Simulation summary

Compound  Symmetry  System  Functional  Remark  net magnetic moment μ [Bohr magnetons per atom]  experimental value
tetragonal CoTi₂Zn (110)  P4/mmm  8.5 Å slab  PBEsol  -  0.1  -
hexagonal CoPt₅ (101̄0)  P6̄2m  12.3 Å slab  HISS  -  0.8  -
monoclinic Al₂Fe₈Si (001)  C2/m  5.3 Å slab  r²SCAN  -  1.8  -
HfRuFeGa  F-43m  (110) surface, 4.3 Å film  SOGGA  -  0.5  -
monoclinic CrI₃Rb (100)  C2/m  13.6 Å slab  HSE12  -  0.8  -
rhombohedral CoNi₄Pt₂ (112̄0)  R3m  5.2 Å slab  PBEsol  -  0.8  -
hexagonal Cu₃Ni (112̄0)  P6̄m2  3.7 Å slab  r²SCAN  -  0.2  -
orthorhombic Ag₃Au₃Ti₄  Cmmm  -  PBEsol  -  0.2  -
orthorhombic S₄SnV  Pmn2₁  2D slab, 2 layers thick  BEEF-vdW  -  0.2  -
CdCoO2  P4/mmm  -  AM05  -  0.8  -
CrIr5  Cmmm  -  r²SCAN+SOC  -  0.2  -
orthorhombic Mg₂Ni₂Sc₃ (110)  Cmmm  10.8 Å slab  vdW-DF-cx  -  0.0  -
BaRuPtO6  P312  (11-20) surface, 5.3 Å film  HSE06  -  0.0  -
tetragonal Al₅CoCu₃ (100)  I4̄m2  6.0 Å slab  HSE06  -  0.1  -
monoclinic BaCaIr₂O₈  C2  -  vdW-DF-C09  -  0.2  -
orthorhombic ClO₃SeTm (010)  Pnma  6.9 Å slab  HSE06  -  0.3  -
tetragonal Eu₂O₅Ti₂  P4/mmm  -  PBEsol  -  1.5  -
tetragonal Cu₈Ga₄HfMn₂Ti  I4/mmm  -  GAM  -  0.5  -
cubic CeHg  Pm3̄m  -  SOGGA  -  0.6  -
orthorhombic Ba₂MnSi₃  Fmmm  -  HSE06  -  0.7  -
cubic Cl₆Cs₂MnTl (110)  Fm3̄m  14.9 Å slab  LDA  -  0.4  -
B2 CuGd (110)  -  9.7 Å slab  HSEsol  -  3.7  -
inverse Heusler Mn2CoGa  F-43m  -  HSE06  doubtful: the run may have ended in a false, metastable or unconverged electronic or spin state  2.0  saturation moment per atom = 0.495 μB (polycrystal, 5 K, SQUID)
hexagonal InPdTi (101̄0)  P6̄2m  17.6 Å slab  HSE06  -  0.3  -
YCuMnTe3  Cmcm  sheet, 2 layers  r²SCAN+rVV10  -  0.8  -
MnNb2S6  C2/m  sheet, 2 layers  rVV10  not the ground state  0.3  -
tetragonal DyFeSi  P4/nmm  -  PBEsol+U  doubtful: the run may have ended in a false, metastable or unconverged electronic or spin state  1.5  saturation moment per atom = 1.73 μB (PbFCl type)
tetragonal CaCo₄LaP₄  P4/mmm  -  rMS-RPBEl  -  0.3  -
perovskite O₃RhSm (100)  -  11.4 Å slab  PBEsol  -  1.0  -
monoclinic I₄MoOTl  C2  2D slab, 3 layers thick  rVV10  not the ground state  0.1  -
orthorhombic Ni₃V₂ (110)  Cmcm  8.3 Å slab  r²SCAN+rVV10  -  0.3  -
Fe₂MnNi₂Pd  -  (110) slab, film thickness ~7 Å, plane indexed on the ordered lattice  HSE06  -  2.1  -